DFT results

According to PET-MAD-S 1.6 (machine-learned potential), tetragonal Pb3CdSe4 [P4/mmm, No. 123] (ε_[110] = -3%, uniaxial) has a volume of 27.5 Å³/atom.

According to r²SCAN, monoclinic Ca3LaRh4Sn8 [Cm, No. 8] (at 3 GPa) has an a-axis lattice constant of 8.728 Å, a b-axis lattice constant of 14.76 Å, a c lattice constant of 5.838 Å, a volumetric mass density of 7.714 g cm⁻³, a ⟨dNN⟩ of 2.782 Å and a shortest center-to-vertex distance in the La coordination polyhedron of 3.004 Å.

According to r²SCAN, monoclinic Ca2IrAlO6 [C2/m, No. 12] has an a-axis lattice constant of 9.255 Å, a b-axis lattice constant of 5.341 Å, a c lattice constant of 5.407 Å, a volumetric mass density of 6.042 g cm⁻³, a ⟨dNN⟩ of 1.983 Å and a conventional unit cell angle β of 125.6 degrees.

When unstrained WIr (Pmma) is measured, the volume is 14.78 Å³/atom (diffraction). According to r²SCAN, B19 WIr (ε_[001] = +2.4%, uniaxial) has a volume of 15.1 Å³/atom.